At the r2SCAN level, sodium yttrium bromide (space group P2_1/c) shows a volume of 30 Å³ per atom.
According to the study of doping limits (r²SCAN+rVV10, against HSE06's band edges), ScSiTeSe2 (space group P-1) has a p-type doping limit above the valence-band top of 0.21 eV and a n-type doping limit below the conduction-band bottom of -0.24 eV.
According to r2SCAN, the (20-21) surface of hexagonal CoNiP (space group P-62m) (non-spin-polarized) has a surface energy of 2.1 J/m².
According to r2SCAN, TlF3 (space group Pnma) has a net moment of 0.0 μB per atom.
At the PBEsol level, RbSc13Ti6S32 (space group P2/m) shows a calculated least direct gap of 0.74 eV.
According to r²SCAN+rVV10, SbSe2 (space group C2/m) has an energy of formation of -0.2 eV per atom.
According to B3LYP, Ca16Sn15WO48 (space group R3) has a calculated band gap with spin-orbit coupling of 1.35 eV, a density of 5.12 g/cm³ and an energy above competing phases of 31 meV/atom.
At the r2SCAN level, the (3-1-22) surface of Ba3Ti14N21 (space group P3) shows a surface energy of 0.9 J/m².
According to HSE06, Mg6AsP3 (space group Ia-3) has a calculated band gap of 2.2 eV.
According to r2SCAN, CsAg2Te2 (space group P4/mmm) (non-spin-polarized) has a density of 6.17 g/cm³ and a states at Fermi level of 0.303 per eV per atom.
At the r2SCAN level, the (131) surface of CaLaGe3 (space group Cmcm) shows a surface energy of 0.7 J/m².
According to r2SCAN, Mo15S19 (space group P6_3/m) has a calculated band gap of 0.0 eV.
According to HSE06, Bi14RuO24 (space group I-4) has a calculated band gap of 2.1 eV.
At the r²SCAN+rVV10 level, Rb2NaInBi2 (space group Ibam) shows a calculated least direct gap of 0.54 eV.
At the r2SCAN level, the (001) surface of neodymium aluminum oxide (space group Imma) shows a surface energy of 1.8 J/m².
At the r²SCAN+U level, La2WO6 (space group P-62c) shows a density of 6.96 g/cm³ and an energy above competing phases of 13 meV/atom.
According to r2SCAN, LuCuO2 (space group R-3m) has an energy of formation of -2.6 eV per atom.
According to r2SCAN, ScAl4N5 (space group P6_3mc) has a calculated band gap of 3.8 eV. Experimentally, Sc0.20Al0.80N (wurtzite, P63mc) has a band gap of 5.4 eV (film, optical absorption).
At the r²SCAN+U+rVV10 level, Cu7Al2O10 (space group P-1) shows an energy of formation of -1.5 eV per atom.
At the r2SCAN level, LiCuGaAlS4 (space group I-4) shows a shear modulus of 31 GPa and a Young's modulus of 81 GPa.
At the r²SCAN+rVV10 level, LaGd3 (space group P6_3/mmc) shows an elongation of the equilibrium shape of 1.01, a flatness of the equilibrium shape of 1, a share of the equilibrium shape on its main form of face of 47 %, a mean surface energy of the equilibrium shape of 1.04 J/m², a formation energy of a 5 nm particle of 0.299 eV per atom and a sphericity of the equilibrium shape of 0.95.
According to r2SCAN, the (011) surface of Y2RuIr (space group Pmma) has a surface energy of 1.4 J/m².
At the LAK level, BeSiP2 (space group I-42d) shows an energy of formation of -0.5 eV per atom.
At the r2SCAN level, the (0001) surface of Ni3Pt4 (space group R3) shows an adsorption energy of H by r2SCAN of -0.52 eV, an adsorption energy of S by r2SCAN of -1.76 eV and an adsorption energy of H less that of S by r2SCAN of 1.25 eV.